Within MACE-MPA-0 (machine-learned potential), orthorhombic Ba2SrTi3O9 (space group Amm2, no. 38) is found to have a formation energy of -3.25 eV atom⁻¹.
Within PET-OMAD-S (machine-learned potential), triclinic HfSnGe2Si2N8 (space group P1, no. 1) is found to have a formation energy of -0.56 eV atom⁻¹.
A 2D form of 1T-niobium(IV) sulfide (number of layers: 1) was studied in r2SCAN (remark: doubtful: it includes the strain energy of another functional's geometry), where its formation energy equals -1.17 eV atom⁻¹.
A 2D form of monoclinic ordered Zr0.5Ti0.5Se2 (space group P2/m, no. 10) (number of layers: 1) was studied in LDA, where its formation energy equals -1.20 eV atom⁻¹.
Within PBE, trigonal FeCo2 (space group P-3m1, no. 164) is found to have a formation energy of 0.04 eV atom⁻¹.
Within WC, B20 PtAl (space group P213) (remark: doubtful: it includes the strain energy of another functional's geometry) is found to have a formation energy of -1.04 eV atom⁻¹. Experiment gives it a formation enthalpy of -199.9 kJ/mol (quoted from the de Boer and Pretorius compilations).
Within PBE+D3(BJ), tetradymite-type Bi2Se2Te is found to have a formation energy of -0.32 eV atom⁻¹. Experimentally, it has a formation enthalpy of -0.265 eV/atom.
hexagonal Li2AuP (space group P63/mmc, no. 194) was studied in r²SCAN+SOC, where its formation energy equals -0.66 eV atom⁻¹.
Within PBE+D3(BJ), monoclinic NbW2S4Se2 (space group Cm, no. 8) is found to have a formation energy of -0.90 eV atom⁻¹.
Mn2P2As3Br3 (space group P31m) was studied in rev-vdW-DF2, where its formation energy equals -0.22 eV atom⁻¹.
rhombohedral InGaNAs (space group R3m, no. 160) was studied in LDA, where its formation energy equals -0.19 eV atom⁻¹.
Within rev-vdW-DF2, monoclinic Ge5C3 (space group Cm, no. 8) (remark: doubtful: it includes the strain energy of another functional's geometry) is found to have a formation energy of 0.65 eV atom⁻¹.